Computed values

compound; symmetry; case; lab value; method; remark; calculated band-gap energy [eV]
HfGeO4; Cmmm; -; -; HSE06 hybrid DFT; -; 3.42
SrBi2TiO6; R3; at 3 GPa; -; HSE06 hybrid DFT; -; 4.00
TaFeNi2; P4/mmm; -; -; AM05; -; 0.00
ScZr8; P6/mmm; -; -; HSE06 hybrid DFT; -; 0.00
LiNbIrAl; F-43m; -; -; optB86b-vdW; doubtful: the gap is so narrow that the bands may be crossed or inverted; 0.06
HfZrCo2Ni2Zn2; P-4m2; -; -; DFT-LDA; -; 0.00
CTe2; P6_3/mmc; -; -; MS-PBEl; -; 0.00
WV3P4; Pm; -; -; HISS; -; 0.00
CoNi4Ru2Al4; P3m1; -; -; HSE06 hybrid DFT; -; 0.00
Cu2CdSnTe4; I-42m; -; -; HSE06 hybrid DFT; -; 0.67
Ba2Cu2HfS5; C2/m; -; -; r2SCAN meta-GGA; -; 0.41
β-MgMoO4; -; -2.25% isotropic strain within the (001) plane; MgMoO4 (C2/m): optical gap 4.97 eV (the energy at which the edge's Urbach tails converge, from 100 to 500 K, by optical absorption, on a single crystal); BEEF-vdW; -; 3.80